DFT results

When Cd3HgZn2Se6 (P3m1) (+1.5% biaxial strain in the (0001) plane) is calculated with PBE, the a is 4.327 Å, the lattice parameter c is 20.89 Å, the density ρ is 5.599 g/cm^3, the average distance from each atom to its closest neighbor is 2.597 Å, the shortest Hg–X distance (X in the first shell) is 2.693 Å and the first-shell Hg bond distance (max.) is 2.704 Å. We ran PBE on InCuS (indium copper sulfide) (Cmme, #67) (remark: without LO-TO splitting) and found that its highest-frequency Γ mode without LO–TO splitting is 398 cm-1. When ThCr2Si2-type PrCo2Si2 (I4/mmm) (-1.6% biaxial strain in the (001) plane) is calculated with CHGNet 0.3.0 (machine-learned potential), the elastic strain energy is 3.487 meV atom⁻¹ and the mean in-plane normal stress in the tension-positive convention is -2.205 GPa. When TiTaRuCu intermetallic (F$\bar{4}$3m, #216) (-2.4% biaxial strain in the (001) plane) is calculated with PET-OMAD-S (machine-learned potential), the average volume per atom is 14.8 A^3/atom. When InGa$_2$As$_2$Sb (P3m1, #156) is calculated with MACE-MPA-0 (machine-learned potential), the stiffness matrix element C44 is 21.31 GPa. We ran MACE-MPA-0 (machine-learned potential) on FeZnTe2 (P-4m2) and found that its G$_{Hill}$ is 20.49 GPa, its Hill Young's modulus E$_H$ is 53.64 GPa, its ω$_{max}$(Γ) of the simulation cell is 200.8 cm-1, its Poisson's ratio ν$_H$ in the Hill approximation is 0.309, its v$_L$ (polycrystal) is 3.706 km/s and its transverse sound velocity v$_t$ of the polycrystalline aggregate is 1.948 km/s. We ran PBE on Na$_2$Zn intermetallic (I4/mcm, #140) and found that its density ρ is 2.260 g/cm^3, its average distance from each atom to its closest neighbor is 3.051 Å, its a is 7.670 Å, its lattice parameter c is 5.564 Å and its average Zn-site bond length (10 nearest neighbors) is 3.105 Å. We ran PBE+U on Sr$_3$FeO$_4$F (I4/mcm, #140) and found that its a is 6.861 Å and its lattice parameter c is 11.57 Å. When BaCd$_2$P$_2$ (barium cadmium phosphide) (P$\bar{3}$m1, #164) (+0.8% biaxial strain in the (0001) plane) is calculated with GLLB-SC, the effective mass of electrons is 0.16 m₀. When KSrBr$_3$ (potassium strontium bromide) (P4/mbm, #127) is calculated with PBE+D3+SOC (remark: doubtful), the m$_h$* (harmonic average over directions) is 1.181 m₀. We ran PBE on Li$_2$TiTeO$_6$ (Pmm2, #25) and found that its average volume per atom is 11.8 A^3/atom. When TaMoN$_2$ (tantalum molybdenum nitride) (P3m1, #156) is calculated with r2SCAN, the density of states N(E) averaged over approximately E$_F$ ± 0.2 eV is 0.313 states/eV per atom. We ran TPSS on collapsed tetragonal CaFe$_2$As$_2$ (I4/mmm, #139) and found that its density of states N(E) averaged over approximately E$_F$ ± 0.2 eV is 0.487 states/eV per atom. We ran revPBE on LaScO$_3$ (lanthanum scandium oxide) (P3m1, #156) and found that its effective mass of electrons is 1.07 m₀. When V2TiC3 (P-3m1) is calculated with PET-MAD-S 1.6 (machine-learned potential) (remark: without LO-TO splitting), the highest-frequency Γ mode without LO–TO splitting is 696 cm-1. When 3R-MoSe$_2$ (-0.75% biaxial strain in the (0001) plane) is calculated with GFN1-xTB (tight binding) (remark: doubtful: it relaxed to a cell whose proportions differ from the given one's by over 8%), the m$_h$* (harmonic average over directions) is 1.274 m₀, the elastic strain energy is 1.090 meV atom⁻¹ and the mean in-plane normal stress in the tension-positive convention is -1.187 GPa. Measurements on MoSe2 (phase not stated) find a hole mass of 0.75 m_e (monolayer, spin-resolved, heavier of two spin-split valence bands). We ran r2SCAN on scheelite-type CaWO$_4$ and found that its average volume per atom is 13.1 A^3/atom. As measured, it has a volume of 13.03 Å³/atom (diffraction). We ran PBE+D3(BJ) on GeSSe (P2$_1$/m, #11) and found that its density ρ is 4.889 g/cm^3, its average distance from each atom to its closest neighbor is 2.462 Å, its a is 5.858 Å, its unit-cell edge length b is 3.507 Å, its lattice parameter c is 6.074 Å and its conventional unit cell angle β is 90.66 °. In experiments on GeSSe (α), the density is 4 g/cm³. When CaGa$_2$S$_4$ (calcium gallium sulfide) (Cccm, #66) is calculated with PBEsol, the a is 6.006 Å, the unit-cell edge length b is 9.992 Å, the lattice parameter c is 10.05 Å, the density ρ is 3.389 g/cm^3 and the average distance from each atom to its closest neighbor is 2.386 Å. When theta-Al$_2$O$_3$ is calculated with RPBE+D3, the calculated lowest direct band-gap energy E$_{dir}$ is 4.679 eV. When Al2O3 (α, corundum, R-3c) is measured, the band gap is 8.75 eV. We ran MACE-MPA-0 (machine-learned potential) on KLaHf$_2$O$_6$ (potassium lanthanum hafnium oxide) (Pmm2, #25) and found that its average volume per atom is 14.1 A^3/atom. When K$_2$HgBiF$_6$ (potassium mercury bismuth fluoride) (Fm$\bar{3}$m, #225) is calculated with revTPSS, the DOS at the Fermi level is 0.320 states/eV per atom. We ran r2SCAN+rVV10 on CuAu intermetallic (Pm$\bar{3}$m, #221) (on the lattice of CuZn) and found that its density of states N(E) averaged over approximately E$_F$ ± 0.2 eV is 0.249 states/eV per atom and its mean Fermi velocity ⟨v$_F$⟩ is 13.93 10⁵ m/s. We ran HSE06@PBE on InGaO$_3$ (indium gallium oxide) (R$\bar{3}$, #148) (+3.6% biaxial strain in the (0001) plane) and found that its calculated band gap is 2.38 eV. Experiment gives unstrained InGaO3 (β-Ga2O3 type, C2/m) a band gap of 3.3 eV (approximate). We ran RPBE on Ca6O4SeS (P-3m1) and found that its m$_h$* (harmonic average over directions) is 0.582 m₀. When wurtzite SiC (started as wurtzite) is calculated with PBE, the bulk modulus K is 215 GPa. In the lab, SiC (cubic, F-43m) shows a bulk modulus of 225 GPa. When a sheet of HfSn$_2$SSe$_5$ (-0.5% uniaxial strain along a shortest lattice vector) is calculated with PBE (remark: doubtful), the IP is 5.91 eV. We ran rev-vdW-DF2 on SnGeSe2 (P4mm) and found that its heat of formation is -0.18 eV atom⁻¹. We ran LDA on MoPBr (P-6m2) (on the lattice of MoAsBr) and found that its density of states N(E) averaged over approximately E$_F$ ± 0.2 eV is 0.989 states/eV per atom. When CoPdSi4 (R-3m) (-3% uniaxial strain along [0001], other dimensions held) is calculated with r2SCAN, the elastic strain energy is 9.523 meV atom⁻¹ and the σ (uniaxial, tension positive) is -7.291 GPa. When Sc2Ge2Te5 (P3m1) (P3m1 order with 36% unlike pairs) is calculated with rev-vdW-DF2, the heat of formation is -0.70 eV atom⁻¹. When K$_3$PS$_2$Se$_2$ (Fmm2, #42) is calculated with r2SCAN, the effective mass of electrons is 0.84 m₀.